Q: What does HSE06 hybrid DFT give for Li$_{4}$Sr$_{3}$Si$_{2}$N$_{6}$ [C2/m]?
A: The theoretical direct band gap is 3.35 eV and the theoretical band gap with SOC is 3.10 eV.

Q: What does HSE06 hybrid DFT give for CsMgScSe$_{2}$S [Cmcm]?
A: The theoretical direct band gap is 3.07 eV and the theoretical band gap with SOC is 2.82 eV.

Task: estimate the HSE06 hybrid DFT result for lead zirconate [P2$_{1}$/c].
Answer: theoretical direct band gap 3.81 eV and theoretical band gap with SOC 3.67 eV

Task: estimate the HSE06 hybrid DFT result for zirconium molybdate [P4/nnc].
Answer: theoretical direct band gap 4.44 eV and theoretical band gap with SOC 4.34 eV

Task: estimate the HSE06 hybrid DFT result for tantalum tetrafluoride [I4/mmm].
Answer: theoretical direct band gap 2.44 eV

Task: estimate the HSE06 hybrid DFT result for SmZnAsO [P4/nmm] (remark: 4f levels left out).
Answer: theoretical direct band gap 1.77 eV and theoretical band gap with SOC 1.66 eV
Measurements on it find a band gap of 1.9 eV (optical).

Q: What does HSE06 hybrid DFT give for La2Te3O12 [P-3m1]?
A: The theoretical direct band gap is 4.18 eV.

Q: What does HSE06 hybrid DFT give for Ca$_{3}$Pb$_{4}$S$_{7}$ [C2/m]?
A: The theoretical direct band gap is 2.29 eV.

Task: estimate the r²SCAN+U+rVV10 result for Cu$_{5}$TaO$_{6}$ [C2/m].
Answer: theoretical direct band gap 1.46 eV

Q: What does HSE06 hybrid DFT give for BaSr2BiIBr2 [P4/mmm]?
A: The theoretical direct band gap is 1.50 eV, the theoretical band gap with SOC is 1.17 eV, the calculated density is 4.47 g/cc and the E$_{compound}$ − E$_{competing}$ phases is 55 meV atom⁻¹.

Task: estimate the HSE06 hybrid DFT result for silicon phosphide [P4/m].
Answer: theoretical direct band gap 2.08 eV
Measurements on SiP (Cmc21) find a band gap of 1.71 eV.

Q: What does HSE06 hybrid DFT give for CdAl$_{2}$SiN$_{4}$ [Pmn2$_{1}$]?
A: The theoretical direct band gap is 4.04 eV, the theoretical band gap with SOC is 3.76 eV, the calculated density is 4.69 g/cc and the E$_{compound}$ − E$_{competing}$ phases is 62 meV atom⁻¹.

Task: estimate the HSE06 hybrid DFT result for strontium sulfate [I4$_{1}$/a].
Answer: theoretical direct band gap 8.12 eV, calculated density 3.94 g/cc and E$_{compound}$ − E$_{competing}$ phases 47 meV atom⁻¹
Experiment gives SrSO4 (celestite (barite type), Pnma) a density of 3.97 g/cm³.

Task: estimate the HSE06 hybrid DFT result for Mg$_{9}$Sb$_{2}$Te$_{6}$ [P$\bar{4}$2m].
Answer: theoretical direct band gap 1.61 eV and theoretical band gap with SOC 1.39 eV

Q: What does r2SCAN meta-GGA give for LiBe$_{2}$BO$_{4}$ [Pc]?
A: The theoretical direct band gap is 8.17 eV.

Q: What does HSE06 hybrid DFT give for TiV$_{2}$MoO$_{10}$ [Pc]?
A: The theoretical direct band gap is 3.44 eV.